| crystal | symmetry | system | theory | remark | result |
|---|---|---|---|---|---|
| tantalum molybdenum gallium carbide TaMo3Ga2C2 | P3m1 | - | r2SCAN | - | bulk modulus K 202 GPa |
| Ti2NbSn intermetallic | Fm-3m | - | r2SCAN | - | heat of formation -0.3 eV/atom |
| vanadium antimonide VSb2 | I4/mcm | - | r2SCAN | - | mean formation energy of a set of vacancies 0.32 eV |
| ordered Mg0.75Hg0.25O | Pmn2_1 | neutral O monovacancy, O-rich limit | r2SCAN | - | formation energy E_f 3.5 eV |
| gallium chromium titanium fluoride GaCr8Ti7F48 | I4/mmm | - | r2SCAN+U | the magnetic order is undecided | highest magnetic moment on any atom 3.08 μB; volume magnetization μ0M 0.37 T; magnitude of the spin polarisation P at the Fermi energy 100 %; min(E_non-FM) − EFM 0.0 meV per magnetic atom |
| MgAl2SiN4 | Pmn2_1 | - | a hybrid's calculation of manganese's light (HSE06 ΔSCF on r2SCAN+U's structure, scaled to measurement) | - | Mn²⁺ emission energy 1.936 eV |
| potassium sodium aluminum antimonide K6Na3AlSb4 | P6_3/mmc | (0001) surface plane | r2SCAN+rVV10 | - | γ_surf 0.5 J/m2 |
| iron nickel silicide Fe64NiSi63 | Pm-3m | - | r2SCAN | - | calculated density 6.92 g cm⁻³; decomposition energy (negative if stable) 12 meV atom⁻¹; cohesive energy of the solid 4.93 eV/atom; total density of states (TDOS) at EF 0.12 per eV per atom |
| clinoenstatite (MgSiO3) | - | Zn interstitial | r2SCAN, against HSE06's band edges | - | depth of the donor charge transition level from the CBM 1.95 eV; acceptor charge transition level referenced to the VBM 6.34 eV; deepest defect level measured from the nearest band edge 1.95 eV |
| Ni2Rh13 intermetallic | P-1 | - | r2SCAN | - | bulk modulus K 194 GPa |
| yttrium zinc telluride Y2Zn2Te | P-6m2 | - | r2SCAN | - | calculated density 5.94 g cm⁻³; decomposition energy (negative if stable) 0 meV atom⁻¹; cohesive energy of the solid 3.59 eV/atom; total density of states (TDOS) at EF 0.58 per eV per atom |
| Tl2Pt2O7 | Fd-3m | - | r2SCAN+rVV10 | - | bulk modulus K 206 GPa |